DFT (r2SCAN) run on Co9 Na1 Si4 (I4/mcm, no. 140), (001)-oriented surface finished: electron work function = 3.84 eV
DFT (PBEsol) run on Ge1 Re1 V8 (P2/m, no. 10), (10-3)-oriented surface finished: electron work function = 4.71 eV
DFT (r2SCAN) run on MnRhGe (P63/mmc), (11-24) surface finished: electron work function = 4.42 eV
r2SCAN+rVV10 run on Cr3 Se2 Te1 (Cmcm, no. 63), (150)-oriented surface finished: electron work function = 4.56 eV
r2SCAN+rVV10 run on As8 Cd1 Mg1 (P-1, no. 2), (1-11)-oriented surface finished: electron work function = 5.13 eV
DFT (r2SCAN) run on Fe4 Lu1 Si2 (Pnnm, no. 58), (211)-oriented surface finished: electron work function = 4.18 eV
DFT (r2SCAN) run on As1 Sb1 Ta1 (C2/m, no. 12), (20-3)-oriented surface finished: electron work function = 4.79 eV
DFT (r2SCAN) run on fluorite-type AuGa2, (111)-oriented surface finished: electron work function = 4.37 eV
DFT (r2SCAN) run on Cr1 N3 Zn2 (Cmc21, no. 36), (100)-oriented surface finished: electron work function = 4.55 eV
DFT (r2SCAN) run on Al4 Si1 W2 (C2/m, no. 12), (31-2)-oriented surface finished: electron work function = 4.57 eV
DFT (r2SCAN) run on Ba1 N2 Ni2 (I4/mcm, no. 140), (101)-oriented surface finished: electron work function = 3.17 eV
r2SCAN+rVV10 run on Sr2As (R-3m), (0001) surface finished: electron work function = 2.85 eV
DFT (r2SCAN) run on Fe1 Ni2 (Cmcm, no. 63), (311)-oriented surface finished: electron work function = 4.73 eV
DFT-LDA run on rock-salt ThN (Fm-3m, no. 225), (110)-oriented surface finished: electron work function = 2.51 eV; vs experiment: ThN (Fm-3m): work function 3.1 eV
DFT (r2SCAN) run on Fe5 Si3 (P4/mmm, no. 123), (104)-oriented surface finished: electron work function = 4.80 eV
r2SCAN+rVV10 run on Nb1 S3 Sb1 (Pnma, no. 62), (101)-oriented surface finished: electron work function = 3.94 eV
DFT (r2SCAN) run on Ir1 Si4 Zr4 (C2/m, no. 12), (20-1)-oriented surface finished: electron work function = 3.30 eV
DFT (r2SCAN) run on As1 Mn1 Nb1 (Pnma, no. 62), (210)-oriented surface finished: electron work function = 4.22 eV
DFT (r2SCAN) run on Be1 Mn1 (Pm-3m, no. 221), (110)-oriented surface finished: electron work function = 4.64 eV
r2SCAN+rVV10 run on Ag4 Ba1 Bi4 Sr3 (P-3m1, no. 164), (10-14)-oriented surface finished: electron work function = 3.38 eV
DFT (r2SCAN) run on hexagonal FeSn, (20-21)-oriented surface finished: electron work function = 4.24 eV; vs experiment: FeSn (hexagonal kagome (alternating Fe3Sn and Sn2 layers), P6/mmm): work function 4.1 eV (film, (0001) face, secondary electron cut-off photoemission)
DFT (r2SCAN) run on Zr3Re3Si2B (P-62m), (10-11) surface finished: electron work function = 4.01 eV
DFT (r2SCAN) run on Fe1 Mn2 Ru1 (P4/mmm, no. 123), (111)-oriented surface finished: electron work function = 4.63 eV
DFT (r2SCAN) run on Al1 Pt1 Sc1 (I4mm, no. 107), (110)-oriented surface finished: electron work function = 3.89 eV
DFT (r2SCAN) run on Pa2 Se3 (Pnma, no. 62), (101)-oriented surface finished: electron work function = 4.00 eV
DFT (r2SCAN) run on Ga1 In1 V6 (Pm-3, no. 200), (210)-oriented surface finished: electron work function = 4.36 eV
DFT (r2SCAN) run on B2 Co4 Fe1 Si1 (I4/mcm, no. 140), (101)-oriented surface finished: electron work function = 4.65 eV
DFT (r2SCAN) run on NiPd2Se (Cmcm), (001) surface, no spin finished: electron work function = 4.95 eV
DFT (r2SCAN) run on Ag1 Ni1 Pd3 Se4 (P21, no. 4), (100)-oriented surface, spin polarisation off finished: electron work function = 4.93 eV
DFT (r2SCAN) run on Hf2IrCu (Fm-3m), (110) surface finished: electron work function = 4.09 eV
DFT (r2SCAN) run on Al2 Ga1 Mn1 Ti4 (Pmmm, no. 47), (021)-oriented surface finished: electron work function = 4.41 eV
DFT (PBEsol) run on Fe1 Ge3 Ni2 (Pnma, no. 62), (031)-oriented surface finished: electron work function = 4.55 eV